Calculated properties

crystal & symmetry & case & method & remark & result & experimental value \\
\hline
LaAuGe & P-6m2, #187 & - & DFT-HSE06 & - & formation enthalpy -0.93 eV/atom & - \\
CdSn₃O₄ & Amm2, #38 & +2% biaxial strain in (001), no Poisson relaxation & HSE06+D3(BJ) & - & strain energy 7.001 meV per atom; average in-plane stress (tensile positive) 3.232 GPa & - \\
Mg₄SeTe₃ & R3m, #160 & - & PET-OMat-S (machine-learned potential) & - & lowest zone-centre optic mode frequency (negative when imaginary) 28.79 cm⁻¹ & - \\
LaPt₄Ag & P-6m2, #187 & - & DFT-r2SCAN & - & calculated density 14.95 g/cm³; average nearest-neighbor distance 2.783 Å; unit cell dimension a 5.418 Å; unit-cell parameter c 4.489 Å; average distance from the Ag site to its 6 nearest neighbors 2.739 Å & - \\
BaSr & Pm-3m, #221 & - & DFT-r2SCAN & - & electron-phonon coupling constant λ 0.221; conduction-electron mean free path at 300 K 10.87 nm & - \\
Pb₂BiNbO₆ & C2/m, #12 & - & DFT-PBEsol & - & formation enthalpy -1.76 eV/atom & - \\
YAlGa & P-6m2, #187 & - & DFT-r2SCAN & - & ab-plane ρ × λ 16.27 10⁻¹⁶ Ω m²; c-axis resistivity–mean free path product 11.26 10⁻¹⁶ Ω m² & - \\
AlB₃N₄ & P-43m, #215 & - & CAM-B3LYP & - & calculated energy gap 8.37 eV & - \\
MnFe2Si & Fm-3m & +1.6% biaxial strain in the (110) plane & DFT-PBEsol & - & atomic volume 10.7 A^3/atom & unstrained MnFe2Si (Fm-3m): volume 10.92 Å³/atom (diffraction) \\
SrMgZn₂Si₂ & P-3m1, #164 & - & DFT-PBEsol & - & electronic DOS in a window of about ±0.2 eV centered on the Fermi energy 0.216 states/eV per atom; Hill-averaged shear modulus GH 33.34 GPa; VRH Young's modulus 84.21 GPa; elastic stiffness constant C11 139.7 GPa; elastic stiffness constant C12 46.95 GPa; elastic stiffness constant C13 39.70 GPa & - \\
PtAu & P4/mmm, #123 & m/n superlattice, m = 1, n = 1 & DFT-PBEsol & - & atomic volume 16.0 A^3/atom & - \\
HfSi₅C₆ & R3, #146 & - & DFT-HSE06 & - & calculated direct gap Eg,dir 2.999 eV & - \\
Sn2Ge2SSe3 & R3m & - & DFT-r2SCAN & - & lowest zone-centre optic mode frequency (negative when imaginary) 38.07 cm⁻¹ & - \\
EuSi₂ & P6/mmm, #191 & - & DFT-PBEsol & not the ground state & atomic volume 19.4 A^3/atom & volume 21.24 Å³/atom (diffraction) \\
LiAg2La3O6 & C2/m & - & r²SCAN+D4 & - & formation enthalpy -2.57 eV/atom & - \\
Co2PdSn4 & R-3m & - & r²SCAN+rVV10 & - & formation enthalpy -0.09 eV/atom & - \\
HfNb₃ & Fm-3m, #225 & - & MACE-MPA-0 (machine-learned potential) & - & atomic volume 19.2 A^3/atom & - \\
MoAlB₄ & P6/mmm, #191 & - & OFR2 & - & atomic volume 8.6 A^3/atom & - \\
CsTiO₆Cl & P312, #149 & - & DFT-PBEsol & without LO-TO splitting & highest phonon wavenumber at q = 0 (without LO–TO splitting) 741 cm⁻¹ & - \\
Li₂AlIrO₄ & P2/m, #10 & - & DFT-HSE06 & - & calculated direct gap Eg,dir 3.676 eV & - \\
CaMn₂O₅ & Pmmn, #59 & - & SOGGA & - & total magnetic moment per atom 0.00 μB/atom & - \\
Sr₂In & I4/mmm, #139 & - & optB88-vdW & - & electronic DOS in a window of about ±0.2 eV centered on the Fermi energy 0.784 states/eV per atom; mean Fermi velocity ⟨vF⟩ 4.751 10⁵ m/s & - \\
ZnPt & Pm-3m & - & DFT-PBEsol & - & atomic volume 14.0 A^3/atom & ZnPt (P4/mmm): volume 14.40 Å³/atom (diffraction) \\
Ta₃Cr₂ & I4/mmm, #139 & using the Ta₃Mo₂ cell parameters & DFT-PBEsol & without LO-TO splitting & highest phonon wavenumber at q = 0 (without LO–TO splitting) 231 cm⁻¹ & - \\